Calculations on YbNi2Ge2 (I4/mmm) with DFT-PBEsol yield a volume of 15.6 Å³/atom.
Calculations on the (110) surface of VPd2Zn (P4/mmm) (7.7 Å film) with DFT-PBEsol yield a work function of 4.63 eV.
With r2SCAN+SOC, we obtain for a (101)-oriented La2Rh2Pd surface (P4/mbm) (t_film = 6.9 Å) a density of states within about 0.2 eV of the Fermi level of 0.327 states/eV per atom.
With DFT (r2SCAN), we obtain for a (010)-oriented CaNi2In2 surface (C2/m) (t_film = 6.0 Å) a mean distance to the nearest neighbour of 2.555 Å, a distance between the film's outermost nuclei of 4.123 Å and a shortest distance between two atoms of 2.335 Å.
Calculations on VCr3Rh20 (Fmm2) with hybrid DFT (HSE06) yield a density of states within about 0.4 eV of the Fermi level of 0.812 states/eV per atom and an energy of mixing from CrRh5 and VRh5 in the P-62m structure of -3.610 meV/atom.
With MACE-MPA-0 (machine-learned potential), we obtain for Au2Cu3AgIn8 (P1) a bulk modulus of 61 GPa.
With PET-OMAD-S (machine-learned potential), we obtain for Zr4Pt2Pd2AlGa3 (Imm2) a shear modulus (Hill average) of 44.67 GPa, a Young's modulus (Hill average) of 120.3 GPa, a highest zone-centre vibration of the computed cell of 338.1 cm⁻¹, an energy of mixing from Zr2PtPdGa2 and Zr2PtPdAl2 in the P-6m2 structure of -5.102 meV/atom, a Poisson's ratio (Hill average) of 0.346 and a longitudinal speed of sound in a polycrystal of 4.373 km/s.
Calculations on Nb (P63/mmc) with EAM (force field) yield a volume of 19.1 Å³/atom. When Nb (Im-3m) is measured, the volume is 18.07 Å³/atom (diffraction).
With AM05, we obtain for a neutral palladium antisite on the gold site (Pd_Au) (site 2 of 2) in PdAu6Sn (P-6m2) (24-atom simulation cell) a density of states within about 0.4 eV of the Fermi level of 0.349 states/eV per atom.
With r2SCAN-L, we obtain for ScTaS4 (P2/m) a calculated band gap of 0.31 eV.
With DFT (LDA), we obtain for Zr2VTe6 (C2/m) a net magnetic moment of 0.17 μB/atom.
With HISS, we obtain for the (010) surface of IrP2 (P21/c) (14.5 Å film) a calculated band gap of 0.48 eV. When bulk IrP2 (arsenopyrite, P21/c) is measured, the optical gap is 1.1 eV (single crystal, 295 K, contains 0.24 wt% Sn and 0.006 wt% Cu, optical absorption).